| Crystal | Symmetry | Functional | Cell volume per atom [Å³ per atom] | lab value |
|---|---|---|---|---|
| lithium barium iridium oxide (LiBa2IrO6) | #225 | r2SCAN | 13.2 | - |
| rubidium calcium mercury fluoride (Rb2CaHgF6) | #164 | r2SCAN | 18.8 | - |
| platinum bismuth antimonide (Pt4Bi3Sb5) | #146 | r2SCAN | 24.0 | - |
| B3 Cs1 H1 | #139 | r²SCAN+rVV10 | 14.8 | - |
| scandium vanadium oxide (ScVO4) | #63 | r²SCAN+rVV10 | 12.8 | ScVO4 (I41/amd): volume = 11.79 Å³/atom (296 K, diffraction) |
| strontium aluminum nitride (Sr3AlN3) | #176 | r²SCAN+rVV10 | 19.0 | - |
| Bi2 C2 In2 Zr3 | #166 | r²SCAN+rVV10 | 21.4 | - |
| Cu17AlP9 | I-4m2 | r2SCAN | 13.8 | - |
| Cu1 La1 Ni2 S1 Si5 Y2 | #59 | r2SCAN | 17.1 | - |
| potassium lithium calcium chloride (K3LiCaCl6) | #167 | r²SCAN+rVV10 | 26.3 | - |
| Ag24 Br8 Pd1 S7 | #2 | r²SCANh | 22.7 | - |
| Cs3 Sb4 Sn2 Ta18 W12 | #12 | r²SCAN+rVV10 | 24.6 | - |
| niobium molybdenum carbide (Nb2MoC3) | #164 | r2SCAN | 10.9 | - |
| As31 Ge8 Ir1 Si8 Zn16 | #1 | r²SCANh | 21.8 | - |
| actinium tungsten nitride (AcWN3) | #38 | HSE06 | 13.4 | - |
| Ba2HfO4 | I4/mmm | r²SCAN+U | 16.7 | - |